Simulation summary

compound  space group  system  theory  remark  result  experimental value
SnCO4  I-4, #82  -2.4% isotropic strain within the (001) plane  PBE  -  static k value 7.5  -
Y2ScInN4  C2/m, #12  +2.4% strain along the [001] axis, no transverse cell relaxation  PBEsol  without LO-TO splitting  highest Γ-point phonon frequency 553 1/cm  -
FeNiB  Ima2, #46  -  r2SCAN  -  total magnetic moment per atom 0.89 Bohr magnetons per atom  -
Si3Ge5  P-43m  +1% biaxial strain in the (001) plane, other dimensions held  PBE  -  frequency of the lowest Γ-point optical mode (negative values denote imaginary frequencies) 88.55 1/cm  -
ordered Ta0.5Nb0.5P  Pmm2, #25  shear strain of +1.8% between the [001] and [010] directions  SevenNet-0 (machine-learned potential)  -  elastic strain energy 1.595 meV atom⁻¹; shear stress component 1.767 GPa  -
thallium bismuth selenide  R-3m, #166  at 6 GPa  r2SCAN  -  melting point 1258 K  TlBiSe2 (R-3m) at ambient pressure: melting point 720 °C
Sn2Ge3SiN8  C2, #5  +2.4% isotropic strain within the (001) plane  PBE0@PBE  -  calculated lowest direct band-gap energy E_dir 2.824 eV  -
sodium octafluoroprotactinate(V)  I4/mmm, #139  +2.4% uniaxial strain parallel to [001]  r2SCAN  -  a-axis length 5.401 angstrom; lattice parameter c 11.08 angstrom; calculated density 4.646 g/cm3; mean NN distance 2.261 angstrom; minimum first-shell distance around Pa 2.210 angstrom; maximum distance from Pa to its first-shell neighbors 2.210 angstrom  unstrained Na3PaF8 (I4/mmm): a = 5.493, c = 10.97 Å (diffraction)
YSc4N5  R-3m, #166  -0.5% uniaxial strain parallel to [0001]  PBEsol  -  mean transverse normal strain 0.099 %  -
CoTi  Pm-3m  at 6 GPa  PBEsol  -  cell volume per atom 12.2 Å3/atom  -
CaZnO2  P3m1  -  MACE-MPA-0 (machine-learned potential)  -  GH 23.44 GPa; isotropic Young's modulus in the Voigt–Reuss–Hill (VRH) scheme 64.67 GPa; c11 125.7 GPa; c12 73.78 GPa; c13 75.49 GPa; c33 107.6 GPa  -
Cd2PbSe3  I-4m2, #119  -  PBEsol  -  cell volume per atom 31.5 Å3/atom  -
wurtzite indium(III) antimonide  -  -  r²SCAN+rVV10  -  frequency of the lowest Γ-point optical mode (negative values denote imaginary frequencies) 28.49 1/cm  -
fluorite-type nickel disilicide  -  -1.5% isotropic strain within the (001) plane  GFN1-xTB (tight binding)  without LO-TO splitting  highest Γ-point phonon frequency 204 1/cm  -
epsilon-tungsten semicarbide  -  -0.75% isotropic strain within the (0001) plane  r2SCAN  -  a-axis length 5.195 angstrom; lattice parameter c 4.785 angstrom; calculated density 16.91 g/cm3; mean NN distance 2.097 angstrom; minimum first-shell distance around W 2.092 angstrom; maximum distance from W to its first-shell neighbors 2.115 angstrom  unstrained W2C (hexagonal): density 17.3 g/cm³ (theoretical density, approximate); unstrained W2C (ε-Fe2N type, P-31m): a = 5.19, c = 4.724 Å (powder, neutron diffraction)
FeCu4  R-3m, #166  -  r2SCAN  -  DOS near EF (about ±0.2 eV) 0.465 states/eV per atom; spin polarisation near the Fermi level -37.87 %; largest local magnetic moment (spin contribution) 2.941 μ_B  -